r2SCAN+rVV10 run on monobromosilane (SiH₃Br) in P2₁/c, #14 finished: magnetic moment = 0.00 μB per atom
r2SCAN+U fit to orders, Monte Carlo run on NiFe3O5F in C2 finished: Néel temperature by the fit to orders = 709 K
r²SCAN run on LaGdMgHfO₆ in P2₁, #4 finished: calculated least direct gap = 4.70 eV
PBE0 run on lithium cobalt orthosilicate (Li₂CoSiO₄) in I4̄, #82 finished: band gap by PBE0 = 5.63 eV
r2SCAN+rVV10 run on CuFeBr₄ in P4̄2c, #112 finished: calculated least direct gap = 1.31 eV
r2SCAN+U run on Ag₂V₂F₁₅ in P1̄, #2 finished: density = 3.38 g/cm³, energy above competing phases = 26 meV/atom, states at Fermi level = 0.07 per eV per atom
LDA against the same mixture run on Sc₃TlB in Pm3̄m, #221, compare: mixture finished: energy in LDA above the mixture of its competing phases = 114 meV per atom
r2SCAN+rVV10 run on EuRe₂O₈ in P3̄m1, #164 finished: magnetic moment = 0.64 μB per atom
r²SCAN run on Mn₂NbN₃ in Cmc2₁, #36 finished: formation energy = -0.82 eV per atom
r2SCAN+rVV10 run on CsCdAuO2 in Cmme finished: formation energy = -1.00 eV per atom
r²SCAN run on CdGeO3 perovskite in Pnma finished: density = 7.54 g/cm³, energy above competing phases = 79 meV/atom, cohesive energy = 4.26 eV/atom; vs measured: CdGeO3 (diopside type, C2/c): density = 5.7 g/cm³ (direct density measurement)
r²SCAN run on NiAl2O4 in Imma finished: largest atomic moment = 1.63 μB, magnetisation = 0.00 T, lead of parallel spins over the best other order = -10 meV per magnetic atom
r²SCAN run on barium magnesium carbonate (BaMg(CO₃)₂) in R3̄m, #166 finished: volume = 12.1 Å³ per atom; vs measured: volume = 12.21 Å³/atom (diffraction)
r2SCAN+U run on FeHAs2O7 in P1 finished: formation energy = -1.41 eV per atom
r²SCAN run on Ni₂RhAl₃ in P4/mmm, #123 finished: formation energy = -0.82 eV per atom
r2SCAN+U run on FePO4 in Cc finished: largest atomic moment = 3.85 μB, magnetisation = 0.00 T, lead of parallel spins over the best other order = -18 meV per magnetic atom; vs measured: FePO4 (Pnma): ordered moment = 4.15 μB (for Fe, at 2 K, by neutron diffraction, on a powder)